DFT results

Calculations on the neutral phosphorus vacancy (site 1 of 5) in InGa₅P₅As (Cm, No. 8) (36 atoms/cell) with r2SCAN+rVV10 yield a computed max. energy gap near E_F of 0.237 eV and a computed highest occupied to lowest unoccupied eigenvalue gap of 0.000 eV.
With GW (G0W0@r2SCAN), we obtain for a substitutional silicon impurity at the arsenic site in AsOF (Pna2₁, No. 33) (1/8 substitution) a computed max. energy gap near E_F of 4.584 eV and a computed highest occupied to lowest unoccupied eigenvalue gap of 4.584 eV.
Calculations on Ge substituting for P in Mg2Si2PAs3 (C2) (1 in 4) with DFT (PBEsol) yield a computed max. energy gap near E_F of 0.538 eV and a computed highest occupied to lowest unoccupied eigenvalue gap of 0.121 eV.
Calculations on Cr substituting for V in Li3VOF5 (P1) (1 in 4) with hybrid DFT (HSE06) (remark: doubtful) yield a computed max. energy gap near E_F of 2.866 eV.
With r2SCAN+D3(BJ), we obtain for a neutral S interstitial in Hf2S3Se (Pm) (24-atom cell) a computed max. energy gap near E_F of 1.099 eV and a computed highest occupied to lowest unoccupied eigenvalue gap of 1.099 eV.
Calculations on Ti substituting for Al in Mg2AgAlTe4 (I-42m) (1 in 5) with hybrid DFT (HSE06) (remark: doubtful) yield a computed max. energy gap near E_F of 2.260 eV.
Calculations on lithium orthotantalate (Li₃TaO₄) (I4̄3m, No. 217) with evGW0@PBEsol yield a computed max. energy gap near E_F of 7.042 eV and a computed highest occupied to lowest unoccupied eigenvalue gap of 7.042 eV. In experiments on Li3TaO4 (alloy, Fm-3m), the band gap is 4.65 eV.
With r2SCAN0, we obtain for a substitutional ruthenium impurity at the zinc site in stannite-type Cu₂ZnSiTe₄ (1/5 substitution) (remark: doubtful) a computed max. energy gap near E_F of 0.902 eV and a computed highest occupied to lowest unoccupied eigenvalue gap of 0.902 eV. When undoped Cu2ZnSiTe4 (tetragonal, I-42m) is measured, the band gap is 1.47 eV.
Calculations on a substitutional arsenic impurity at the selenium site (site 1 of 2) in a sheet of ReSeTe (1/12 substitution) with hybrid DFT (HSE06) yield a computed max. energy gap near E_F of 1.264 eV and a computed highest occupied to lowest unoccupied eigenvalue gap of 0.000 eV.
Calculations on the neutral oxygen vacancy (next to 1 Te) in Ba₂La₂NiTe₂O₁₂ (R3̄, No. 148) (38 atoms/cell) with DFT (PBEsol) yield a computed max. energy gap near E_F of 0.297 eV and a computed highest occupied to lowest unoccupied eigenvalue gap of 0.297 eV.
Calculations on ordered Mg₀.₅Cd₀.₂₅Zn₀.₂₅S (P3m1, No. 156) with DD-r2SCANH yield a computed max. energy gap near E_F of 3.686 eV and a computed highest occupied to lowest unoccupied eigenvalue gap of 3.686 eV.
With hybrid DFT (HSE06), we obtain for a neutral O vacancy in SrHOI (C2/m) (32-atom cell) a computed max. energy gap near E_F of 5.168 eV and a computed highest occupied to lowest unoccupied eigenvalue gap of 5.168 eV.
With hybrid DFT (HSE06), we obtain for a neutral In interstitial in In3GaAl4N8 (Pm) (32-atom cell) a computed max. energy gap near E_F of 1.548 eV and a computed highest occupied to lowest unoccupied eigenvalue gap of 0.000 eV.
With DFT (PBEsol), we obtain for a neutral Ge vacancy in YScGe2O7 (C2) (33-atom cell) (remark: doubtful) a computed max. energy gap near E_F of 2.715 eV and a computed highest occupied to lowest unoccupied eigenvalue gap of 0.223 eV.
Calculations on the neutral fluorine vacancy in FrPbF₃ (R3c, No. 161) (30 atoms/cell) with SCAN0 yield a computed max. energy gap near E_F of 2.237 eV, a computed highest occupied to lowest unoccupied eigenvalue gap of 1.959 eV, a net magnetic moment of the simulation cell (spin only) of 1 μ_B and a maximum local spin moment of 0.261 μ_B.
With HSE06+D3(BJ), we obtain for ordered W₀.₂₅Mo₀.₇₅S₁.₅Se₀.₅ (Imm2, No. 44) a computed max. energy gap near E_F of 1.108 eV and a computed highest occupied to lowest unoccupied eigenvalue gap of 1.108 eV.